{"compound": "P2Se6Sn2", "space_group": "P21/c", "method": "HSE06+D3", "average volume per atom [Å³ per atom]": 24.0, "measured": "volume 25.25 Å³/atom (diffraction)"}
{"compound": "beta-NaFeO2-type GeN2Zn", "method": "DFT-HSE06", "average volume per atom [Å³ per atom]": 11.4, "measured": "volume 11.40 Å³/atom (diffraction)"}
{"compound": "skutterudite LaRu4Sb12", "method": "r²SCAN+D4", "orientation-averaged shear modulus G [GPa]": 57.6, "aggregate Young's modulus [GPa]": 147, "effective isotropic Poisson ratio": 0.273, "elastic tensor component C11 [GPa]": 215, "elastic tensor component C12 [GPa]": 53.9, "elastic tensor component C13 [GPa]": 53.9, "measured": "C11 167.6 GPa (single crystal, 77 K, ultrasound)"}
{"compound": "B6P", "space_group": "R-3m", "method": "DFT-HSE06", "calculated bandgap [eV]": 3.26, "measured": "band gap 3.4 eV (rhombohedral, 298 K, indirect)"}
{"compound": "cubic spinel Ga2O4Zn", "system": "with r2SCAN cell and atomic positions", "method": "r²SCAN with independent particles and HSE06's gap", "optical permittivity ε_opt": 3.53, "measured": "electronic permittivity 3.78 (single crystal, infrared ellipsometry)"}
{"compound": "RhGe", "space_group": "Pnma", "method": "BLYP", "a [Å]": 5.715, "b [Å]": 3.641, "unit-cell parameter c [Å]": 6.438, "measured": "a = 5.7, b = 3.25, c = 6.48 Å (diffraction, on the paper's own axes)"}
{"compound": "merenskyite (PdTe2)", "method": "OFR2", "heat of formation [eV atom⁻¹]": -0.36, "measured": "formation enthalpy -75.75 kJ/mol (298.15 K, solution calorimetry)"}
{"compound": "Cl4Cs2Cu", "space_group": "Pnma", "method": "rVV10", "heat of formation [eV atom⁻¹]": -1.59}
{"compound": "gamma-CuBr", "space_group": "F-43m", "method": "vdW-DF-cx", "a [Å]": 5.627, "measured": "a = 5.681 Å (zinc blende)"}
{"compound": "B2 AuSc", "method": "revTPSS", "heat of formation [eV atom⁻¹]": -0.77, "measured": "formation enthalpy -152 kJ/mol"}
{"compound": "Hf2SnC MAX phase", "space_group": "P63/mmc", "method": "r²SCAN+D3", "average volume per atom [Å³ per atom]": 17.1}
{"compound": "Br9Cs3Sb2", "space_group": "P-3m1", "method": "SCAN", "average volume per atom [Å³ per atom]": 37.8, "measured": "volume 37.80 Å³/atom (diffraction)"}
{"compound": "gamma′-Fe4N", "space_group": "Pm-3m", "method": "r²SCAN+rVV10", "average volume per atom [Å³ per atom]": 10.8, "measured": "Fe4N (P-43m): volume 10.89 Å³/atom (diffraction)"}
{"compound": "C15 LuRh2", "method": "revPBE", "net spin moment [μ_B/atom]": 0.00}
{"compound": "CdMoO6Te", "space_group": "P-421m", "system": "cell and ions relaxed in r2SCAN+rVV10", "method": "G₀W₀@HSE06", "calculated Eg^dir [eV]": 5.38, "measured": "band gap 3.59 eV (tetragonal)"}
{"compound": "tolbachite (Cl2Cu)", "method": "optB88-vdW", "average volume per atom [Å³ per atom]": 21.9, "measured": "volume 21.92 Å³/atom (diffraction)"}
{"compound": "GaF3", "space_group": "R-3c", "method": "r²SCAN+D3", "calculated Eg^dir [eV]": 6.31, "measured": "band gap 9.8 eV"}
{"compound": "Th3P4-type N4Zr3", "method": "vdW-DF-cx", "a [Å]": 6.722, "measured": "a = 6.74 Å (powder)"}
{"compound": "spinel CdCr2O4", "method": "PBE+U", "heat of formation [eV atom⁻¹]": -2.10}
{"compound": "rutile IrO2", "method": "rev-vdW-DF2", "net spin moment [μ_B/atom]": 0.00}
{"compound": "wurtzite CdS", "space_group": "P63mc", "method": "revPBE", "remark": "without LO-TO splitting", "highest Γ-point phonon frequency [cm-1]": 271, "measured": "CdS (F-43m): highest zone-centre phonon 246 cm⁻¹ (film, 4.1 nm, 100 K, in situ resonant Raman)"}
{"compound": "C2NiY", "space_group": "Amm2", "method": "HSE06+D3", "a [Å]": 3.516, "b [Å]": 4.441, "unit-cell parameter c [Å]": 5.945, "measured": "a = 3.573, b = 4.508, c = 6.035 Å (orthorhombic CeNiC2-type, Amm2 setting, powder XRD, on the paper's own axes)"}
{"compound": "C15 Bi2Cs", "method": "DFT-PBEsol", "a [Å]": 9.626, "measured": "a = 9.76 Å (C15 Cu2Mg type)"}
{"compound": "Ga2Y", "space_group": "P6/mmm", "method": "B3LYP", "a [Å]": 4.220, "unit-cell parameter c [Å]": 4.220, "measured": "a = 4.211, c = 4.112 Å (diffraction)"}
{"compound": "hexagonal GePd2", "space_group": "P-62m", "method": "DFT-PBE", "a [Å]": 6.763, "unit-cell parameter c [Å]": 3.509, "measured": "a = 6.712, c = 3.408 Å (Fe2P type)"}
{"compound": "EuO4W", "space_group": "I41/a", "method": "r²SCAN+D4", "heat of formation [eV atom⁻¹]": -2.90}
{"compound": "monoclinic GaTe", "method": "BEEF-vdW, with its ensemble's spread", "heat of formation [eV atom⁻¹]": -0.38, "measured": "formation enthalpy -78 kJ/mol (298 K, calorimetry)"}
{"compound": "L12 LuPt3", "space_group": "Pm-3m", "method": "optB86b-vdW", "heat of formation [eV atom⁻¹]": -1.06}
{"compound": "Ga2S4Sr", "space_group": "Fddd", "method": "DFT-HSE06", "average volume per atom [Å³ per atom]": 23.9}
{"compound": "spinel MnCr2S4", "space_group": "Fd-3m", "method": "revPBE", "average volume per atom [Å³ per atom]": 18.8, "measured": "volume 18.45 Å³/atom (diffraction)"}
{"compound": "Cr3Si", "space_group": "Pm-3n", "method": "optB86b-vdW", "local spin moment on Cr [μ_B]": 0.00}
{"compound": "chalcopyrite InLiTe2", "method": "r²SCAN0", "calculated bandgap [eV]": 3.23, "measured": "band gap 1.46 eV (chalcopyrite)"}